DFT results

Within GGA-PBEsol, InTaO4 (C2/m) is found to have an average volume per atom of 14.2 Å3/atom. In the lab, InTaO4 (P2/c) shows a volume of 11.98 Å³/atom (diffraction).
Sc2Pt4Zn3 (C2/m, No. 12) was studied in SCAN+rVV10, where its reflectance (589 nm) equals 54.49 %, its RI at 589 nm equals 3.138, its optical extinction coefficient at a wavelength of 589 nm equals 3.234, its RI at 193 nm equals 1.567 and its optical extinction coefficient at a wavelength of 193 nm equals 2.130.
Within MS0, Sc2SbTe(11-20) (R3m, No. 160) (thickness t = 8.1 Å) (remark: doubtful: it includes the strain energy of another functional's geometry) is found to have a surface energy γ of 0.82 J/m2.
Within r2SCAN meta-GGA, a neutral S vacancy (site 5 of 8) in BeCdZn2S4 (Cm) (32-atom cell) is found to have an average outward relaxation of the first-neighbor shell around the defect of -0.260 angstrom and a maximum host-atom displacement Δr_max of 0.762 angstrom.
Within GGA-PBEsol, HfGa2(100) (Cmmm, No. 65) (thickness t = 3.9 Å) is found to have a work function of 4.14 eV.
Within r²SCAN+SOC, KRbReBr6 (F-43m, No. 216) (remark: not the ground state) is found to have a directionally averaged hole effective mass (harmonic mean) of 1.883 m0, a maximum site-projected spin moment of 2.425 μ_B and a maximum absolute site-resolved orbital moment m_orb of 0.017 μ_B.
A neutral Fe vacancy in La2Fe2GeSi (P4mm) (24-atom cell, from the pure elements) was studied in vdW-DF-C09 (remark: doubtful: it includes the strain energy of another functional's geometry), where its formation enthalpy equals 1.08 eV.
Within r2SCAN meta-GGA, the (100) surface of Co4Pt3 (I4/mmm) (4.0 Å film) is found to have a computed band gap Eg of 0.00 eV.
Sn_Al in Y3AlO (R-3m, No. 166) (1 out of 7) was studied in GGA-PBEsol, where its substitution energy equals -0.70 eV.
CaNiSi2 (C2/c) was studied in GGA-PBEsol, where its near-Fermi-level density of states (DOS, window half-width ≈ 0.4 eV) equals 0.408 states/eV per atom.
Within optPBE-vdW, ZrCoGe(010) (Pnma, No. 62) (thickness t = 3.9 Å) is found to have a near-Fermi-level density of states (DOS, window half-width ≈ 0.2 eV) of 1.088 states/eV per atom.
Within PET-MAD-S 1.6 (machine-learned potential), SrAuGa2Sn (Imm2, No. 44) is found to have a formation energy of -0.55 eV per atom.
Within r2SCAN meta-GGA, K4Cu2PSb (Amm2, No. 38) is found to have a lattice constant a of 6.139 angstrom, a length of lattice vector b of 10.23 angstrom and a unit-cell edge length c of 7.514 angstrom.
Within GGA-PBEsol, v_Ni^{0} in Fe4Co3Ni (R-3m, No. 166) (32-atom supercell) is found to have a near-Fermi-level density of states (DOS, window half-width ≈ 0.4 eV) of 0.921 states/eV per atom, a spin polarisation in the vicinity of the Fermi level of -65.73 %, a net spin magnetic moment per cell of 66.3 μ_B and a maximum site-projected spin moment of 2.796 μ_B.
Mo_Nb^{0} in Nb2MoCu (P4/mmm, No. 123) (32-atom cell, chemical potentials of the pure elements) was studied in GGA-PBEsol, where its formation enthalpy equals 0.39 eV.
A neutral La interstitial in La6SnO12 (R-3) (38-atom cell) was studied in AM05, where its near-Fermi-level density of states (DOS, window half-width ≈ 0.4 eV) equals 0.760 states/eV per atom.
Within GGA-PBEsol, v_Cd^{0} in Cd2Sn2PSb3 (C2, No. 5) (32-atom supercell) is found to have an average outward relaxation of the first-neighbor shell around the defect of -0.407 angstrom and a maximum host-atom displacement Δr_max of 0.530 angstrom.
TiRu2NiAlSi (I4mm, No. 107) was studied in PET-OMat-S (machine-learned potential), where its formation energy equals -0.65 eV per atom.
Within r²SCAN+SOC, Sb_Sn in Rh3BSn (I4/mcm, No. 140) (1 out of 6) is found to have a substitution energy of 0.37 eV.
Within r2SCAN meta-GGA, Bi substituting for Se in SnSe (I4/mmm) (1 in 18) is found to have a lattice constant a of 4.265 angstrom, a unit-cell edge length c of 12.88 angstrom, an avg. dopant–NN distance (5 neighbors) of 3.095 angstrom and a volume change per atom of -1.444 %.
InAlSeS (Cm, No. 8) was studied in DFT-LDA, where its near-Fermi-level density of states (DOS, window half-width ≈ 0.4 eV) equals 0.095 states/eV per atom.
Mn_Co in U2Co2Al (P4/mbm, No. 127) (1 out of 12) was studied in r²SCAN+rVV10, where its substitution energy equals 0.22 eV.
N_O (site 6 of 6) in MnI2O6 (P21, No. 4) (doped with 4.17% nitrogen) was studied in r2SCAN meta-GGA (remark: not the ground state), where its lattice constant a equals 5.565 angstrom, its length of lattice vector b equals 5.059 angstrom, its unit-cell edge length c equals 9.611 angstrom, its mean separation between the doped site and its nearest neighbour (NN) equals 1.881 angstrom and its volume change per atom equals -1.288 %.
A neutral In vacancy (site 2 of 2) in In3BiTe4 (I4/mmm) (32-atom cell, from the pure elements) was studied in HSE06 hybrid DFT (remark: doubtful: it includes the strain energy of another functional's geometry), where its formation enthalpy equals 0.21 eV.
As_P in a sheet of AgP2F12 (1 out of 6) was studied in r2SCAN meta-GGA (remark: doubtful: the average over energy may be far from the value at the Fermi level itself, and can even change the other way), where its near-Fermi-level density of states (DOS, window half-width ≈ 0.4 eV) equals 0.192 states/eV per atom.
Within HSEsol, Zn2Mo3O8 (P63mc, No. 186) (remark: doubtful: a label or description may not fit the structure that was computed) is found to have a computed widest DOS gap near the Fermi level EF of 1.673 eV and a computed E_LUMO − E_HOMO of 1.673 eV. As measured, it has a band gap of 1.75 eV (polar hexagonal A2Mo3O8 (kamiokite type), single crystal, optical transmittance).
Within SevenNet-0 (machine-learned potential), CaMg3Nb2N6 (P1, No. 1) is found to have a shear sound speed (polycrystalline) of 3.614 km/s and a Debye temperature from elastic constants of 507.1 K.
Within GFN1-xTB (tight binding), Zn_Ga (3-fold site) in GaB3N2P2 (Cm, No. 8) (1 out of 4) is found to have a near-Fermi-level density of states (DOS, window half-width ≈ 0.4 eV) of 0.118 states/eV per atom.
RuCo2Al(110) (Fm-3m, No. 225) (thickness t = 8.2 Å) was studied in GGA-PBEsol, where its near-Fermi-level density of states (DOS, window half-width ≈ 0.2 eV) equals 0.834 states/eV per atom, its spin polarisation in the vicinity of the Fermi level equals -12.90 % and its maximum site-projected spin moment equals 1.458 μ_B.
In_Fe in a sheet of Fe2Ga2S5 (1 out of 8) was studied in DFT-LDA (remark: not the ground state; doubtful: the cells may be in different spin or electronic states, so their differences needn't come from the stated change), where its near-Fermi-level density of states (DOS, window half-width ≈ 0.4 eV) equals 0.592 states/eV per atom.
Within r2SCAN meta-GGA, Ti3Ru (Immm, No. 71) is found to have an average volume per atom of 15.7 Å3/atom.
Ni_Pt (site 4 of 5) in RuPt12Pd3 (P4/mmm, No. 123) (1 out of 24) was studied in r2SCAN meta-GGA, where its lattice constant a equals 3.905 angstrom, its unit-cell edge length c equals 15.72 angstrom, its avg. dopant–NN distance (12 neighbors) equals 2.731 angstrom and its volume change per atom equals -0.631 %.